Simulation summary

Q: What does PET-OMAD-S (machine-learned potential) give for intermetallic ZrPd2Mg (P63/mmc, No. 194) (remark: without LO-TO splitting)?
A: The top optical phonon is 317 cm-1.

Q: What does r²SCAN give for intermetallic Rh3NiGa2 (P-3m1, No. 164) ([0001]–[11-20] shear strain: +1.5%)?
A: The lowest optical phonon at the zone centre (negative if imaginary) is 133.1 cm⁻¹.

Task: estimate the r²SCAN result for lanthanum tantalate (I41/a, No. 88).
Answer: energy of formation -3.55 eV/atom

Task: estimate the r²SCAN result for intermetallic Ti4PdHg (P4/mmm, No. 123).
Answer: energy of formation -0.29 eV/atom

Q: What does vdW-DF2 give for fcc iridium (Fm-3m, No. 225) (+1.6% equibiaxial strain in (111))?
A: The resistivity times mean free path, ρλ (in the basal plane) is 3.908 10⁻¹⁶ Ω m², the resistivity times mean free path, ρλ (along c) is 4.102 10⁻¹⁶ Ω m², the energy relative to the unstrained cell is 13.19 meV/atom and the mean in-plane stress, positive in tension is 8.122 GPa.

Task: estimate the r²SCAN result for the potassium silver zirconium selenide KAg3ZrSe4 (P-43m, No. 215) (uniaxially strained by +0.8% along [110]).
Answer: energy relative to the unstrained cell 0.015 meV/atom and uniaxial stress, positive in tension 0.017 GPa

Task: estimate the PET-OMAD-S (machine-learned potential) result for intermetallic MoAl (Fd-3m, No. 227).
Answer: longitudinal speed of sound in a polycrystal 6.094 km/s, transverse speed of sound in a polycrystal 2.713 km/s and elastic Debye temperature 371.4 K

Task: estimate the HSE06 result for AgCuHgS4Sn (I-4, No. 82).
Answer: calculated band gap 0.87 eV

Task: estimate the PET-MAD-S 1.6 (machine-learned potential) result for Cd3Mg2SSe4 (Imm2, No. 44).
Answer: lowest optical phonon at the zone centre (negative if imaginary) 36.49 cm⁻¹

Q: What does PBEsol give for NbSi3C4 (P3m1)?
A: The volume is 11.2 Å³/atom.

Q: What does r²SCAN give for palladium monotelluride (P42/mmc, No. 131)?
A: The density of states within about 0.2 eV of the Fermi level is 0.142 states/eV per atom, the Drude plasma energy (mean over directions) is 2.663 eV, the Drude plasma energy (in the basal plane) is 2.482 eV, the Drude plasma energy (along c) is 2.994 eV, the resistivity times mean free path, ρλ (mean over directions) is 50.68 10⁻¹⁶ Ω m² and the resistivity times mean free path, ρλ (in the basal plane) is 56.00 10⁻¹⁶ Ω m².

Task: estimate the r²SCAN result for AsGa2O8Ta (Cmmm, No. 65) (remark: without LO-TO splitting).
Answer: top optical phonon 877 cm-1

Task: estimate the PET-MAD-S 1.6 (machine-learned potential) result for the scandium aluminum nitride ScAl5N6 (P-4m2, No. 115) (under biaxial strain of +1.6% in the (110) plane, other dimensions fixed).
Answer: energy relative to the unstrained cell 7.202 meV/atom and mean in-plane stress, positive in tension 6.264 GPa

When Ni3Sn (Pm-3m) is measured, the volume is 13.03 Å³/atom (diffraction).
Task: estimate the PBEsol result for L12 Ni3Sn.
Answer: volume 12.4 Å³/atom

Task: estimate the r²SCAN result for LuIn3O4F4 (P1).
Answer: mean electronic relative permittivity 3.393 and long-wavelength refractive index (mean over directions) 1.842

Task: estimate the PBEsol result for the hafnium aluminum boride HfAlB4 (P6/mmm, No. 191) ((2+2) SL).
Answer: resistivity from phonons at 300 K (in the basal plane) 9.468 μΩ cm, resistivity from phonons at 300 K (along c) 16.75 μΩ cm, electron-phonon coupling constant λ 0.341 and electrons' mean free path at 300 K 15.75 nm